Calculated properties

Compound, Space group, System, Method, Remark, Result, experimental value
Hf4S2Se8Zr, P-3m1, at 1.5 gigapascals, DFT-PBEsol, doubtful: the gap is so narrow that the bands may be crossed or inverted, calculated Eg 0.03 eV, -
LuSi2NbO8, I-4m2, -, DFT-PBEsol, -, Debye characteristic temperature from elastic data 633.9 K, -
ordered Cd0.8Zn0.2S, Imm2, -, PET-MAD-S 1.6 (machine-learned potential), without LO-TO splitting, maximum zone-center phonon frequency (no LO-TO splitting) 311 1/cm, -
WC-type TeZr, -, -, PET-OMAD-S (machine-learned potential), -, E_f -0.99 eV per atom, -
Nb2ZrTiO8, Pmm2, -, MACE-MPA-0 (machine-learned potential), -, E_f -2.85 eV per atom, -
Ga4AsPSb2, Pm, -, DFT-PBE, -, average volume per atom 25.9 Å³/atom, -
TbFe3B4O12, C2, -, PBE+U, -, average volume per atom 10.3 Å³/atom, -
Al6PAs5, P3m1, -, GW (G₀W₀@PBE), -, calculated Eg 2.02 eV, -
Ti-Co-Ni compound Ti4Co5Ni, P4/mmm, +0.8% uniaxial deformation along [100], PET-OMat-S (machine-learned potential), -, energy relative to the unstrained structure 0.221 meV/atom; σ_uniaxial (tensile > 0) 0.687 GPa, -
ordered SnS0.5Se0.5, R-3m, -, DFT-r2SCAN, -, density ρ 5.591 g/cc; mean distance to the closest neighbouring atom 2.939 Å; lattice parameter a 4.184 Å; length of lattice vector c 20.47 Å; average Sn-site bond length (6 nearest neighbors) 2.958 Å, -
B3 BeSe, -, -2% uniaxial deformation along [110], DFT (LDA), -, energy relative to the unstrained structure 3.213 meV/atom; σ_uniaxial (tensile > 0) -3.055 GPa, -
SiGe, Pmma, -1% biaxial strain in the (100) plane, DFT-PBE, without LO-TO splitting, maximum zone-center phonon frequency (no LO-TO splitting) 471 1/cm, "Si0.5Ge0.5 (diamond-type random alloy, Fd-3m): highest zone-centre phonon 490 cm⁻¹ (film, 300 K, Raman scattering)"
rubidium copper oxide RbCuO, I4/mmm, starting from the I-4m2 structure, SCAN, doubtful: it includes the strain energy of another functional's geometry, E_f -1.10 eV per atom, -
C8HfSi7, P3m1, -, DFT-PBEsol, -, electron effective mass 1.18 m_e, -
HNaO, R3m, strained +2.25% in shear between [0001] and [11-20], AM05, -, calculated Eg 3.40 eV, -
Na2AgAsI6, Fm-3m, at 2 GPa, PET-OMAD-S (machine-learned potential), -, average volume per atom 34.9 Å³/atom, -